compound	symmetry	case	expt.	theory	volume [A^3/atom]
Rb<sub>2</sub>AgVSe<sub>4</sub>	Fddd	spin polarisation off	Rb2AgVSe4 (Fddd): volume 30.71 Å³/atom (diffraction)	r2SCAN+rVV10	30.1